MgSnN₂ (space group P3m1), lattice parameters set to MgGeN₂ values
functional: HSE06
calculated VBM–CBM gap: 1.51 eV
expt.: unstrained MgSnN2 (alloy, Fm-3m): band gap = 2.3 eV

cubic Cs₃AlF₆, uniaxially strained by -1% along [110]
functional: PBEsol
remark: without LO-TO splitting
highest-frequency Γ mode without LO–TO splitting: 549 cm⁻¹

La4AgAuCu2Se8 (space group P2)
functional: PET-OMat-S (machine-learned potential)
V/N: 24.9 Å3/atom

SnS2 (space group P42/mnm)
functional: r²SCAN+D3(BJ)
remark: doubtful: it includes the strain energy of another functional's geometry
ΔHf: -0.42 eV/atom
expt.: SnS2 (berndtite, P-3m1): formation enthalpy = -40 kcal/mol, or -0.578 eV/atom

Mg₆GaSb (space group P6̄m2)
functional: rev-vdW-DF2
density of states N(E) averaged over approximately EF ± 0.2 eV: 0.401 states/eV per atom

ordered Ge₀.₇₅Si₀.₂₅ (space group C2/m), -1.6% (100) biaxial strain
functional: GFN1-xTB (tight binding)
calculated VBM–CBM gap: 0.00 eV

SrBi₂O₆ (space group P3̄1m), uniaxially strained by -1.5% along [0001]
functional: MACE-MPA-0 (machine-learned potential)
V/N: 16.6 Å3/atom
expt.: unstrained SrBi2O6 (P-31m): volume = 15.77 Å³/atom (diffraction)

ordered LiGa₀.₅In₀.₅I₃ (space group Fm3̄m)
functional: PBE
V/N: 42.2 Å3/atom